Simulation summary

FeBiO4 (I41/a), at 1.5 GPa
functional: HSE06
remark: doubtful: the run may have ended in a false, metastable or unconverged electronic or spin state
magnetic moment: 0.51 μB/atom

ordered Mg$_{0.25}$Cd$_{0.75}$Te (I$\bar{4}$2m), +1.5% equibiaxial strain in (110), other strain components zero
functional: PBEsol
calculated smallest direct gap: 0.927 eV

Nb$_4$Ta$_5$ (I4/mmm), +3% strain applied along the [001] axis
functional: PET-MAD-S 1.6 (machine-learned potential)
volume: 18.3 Å³/atom

LuCr4C4 (I4/m)
functional: SevenNet-0 (machine-learned potential)
bulk modulus: 166 GPa

VNb$_2$Ta$_2$C$_5$ (R3m), +1.5% equibiaxial strain in (0001), other strain components zero
functional: vdW-DF-C09
density of states within about 0.2 eV of the Fermi level: 0.392 states/eV per atom

Pu2Pt2Sn (P4/mbm)
functional: PBEsol
lowest optical phonon at the zone centre (negative if imaginary): 53.61 cm⁻¹

Ca$_2$SrTe$_3$ (P$\bar{3}$m1)
functional: r2SCAN
hole mass (harmonic mean over directions): 0.360 m_e
median energy of the optical transitions: 5.378 eV

Cd$_2$Pd (C2/m)
functional: r2SCAN
mean distance from the Cd site to its 12 nearest neighbours: 2.955 Å

ordered GaTe$_{0.5}$Se$_{0.25}$S$_{0.25}$ (Pm), +2% strain applied along the [010] axis
functional: r2SCAN+D3(BJ)
energy relative to the unstrained cell: 2.701 meV/atom
uniaxial stress, positive in tension: 1.494 GPa

S (I4/mmm), under 3 GPa pressure
functional: r2SCAN+rVV10
volume: 20.2 Å³/atom
lab value: S (Fddd) at ambient pressure: volume 26.15 Å³/atom (293 K, diffraction)

IrTi4Al5 (P4/mmm)
functional: HISS
density of states within about 0.2 eV of the Fermi level: 0.464 states/eV per atom
shear modulus (Hill average): 99.74 GPa
Young's modulus (Hill average): 241.7 GPa
elastic constant C11: 294.4 GPa
elastic constant C12: 57.56 GPa
elastic constant C13: 90.54 GPa

Cu$_4$Ni (P4$_2$/m)
functional: LDA (VWN)
calculated band gap: 0.00 eV
lab value: Cu0.8Ni0.2 (alloy): band gap 0 eV (metallic, no gap)

Na$_3$SbSe$_4$ (I$\bar{4}$3m), in the Na$_3$SbS$_4$ lattice
functional: PBEsol
remark: without LO-TO splitting
highest zone-center phonon: 258 cm-1

Ge$_2$As$_2$Te$_5$ (P$\bar{3}$m1), +0.5% strain applied along the [0001] axis
functional: HSE06
calculated band gap: 0.56 eV

ordered AlP$_{0.4}$As$_{0.4}$Sb$_{0.2}$ (C2)
functional: LDA
hole mass (harmonic mean over directions): 0.327 m_e

ScB$_3$N$_4$ (P$\bar{4}$3m), P$\bar{4}$2m site ordering
functional: OFR2
median energy of the optical transitions: 8.200 eV

W$_2$VTa (Fm$\bar{3}$m)
functional: r2SCAN
formation energy: -0.04 eV/atom

Ag$_3$PS$_4$ (Pmn2$_1$)
functional: r2SCAN
electron effective mass: 0.25 m_e

Ba2IrCuO6 (I4/m)
functional: r2SCAN
remark: doubtful: it includes the strain energy of another functional's geometry
formation energy: -1.74 eV/atom

PtU (Cmcm), +1.2% equibiaxial strain in (001)
functional: PBEsol+SOC
remark: doubtful: a label or description may not fit the structure that was computed
magnetic moment: 0.32 μB/atom
lab value: unstrained PtU (CrB type, Cmcm): saturation moment per atom 0.1 μB (approximate, magnetization)

Pb$_3$SeSI$_2$ (Cm)
functional: SevenNet-0 (machine-learned potential)
formation energy: -0.67 eV/atom

GaY$_3$O$_6$ (Cmc2$_1$), +2.4% [100] uniaxial strain, lateral dimensions fixed
functional: PET-MAD-S 1.6+D3(BJ) (machine-learned potential)
energy relative to the unstrained cell: 5.930 meV/atom
uniaxial stress, positive in tension: 5.920 GPa

In$_3$PdIrNb$_3$ (P$\bar{6}$)
functional: MS-B86bl
calculated band gap: 0.00 eV

NbMoSiC3 (P3m1), P3m1 order with 21% unlike pairs
functional: r2SCAN
volume: 12.5 Å³/atom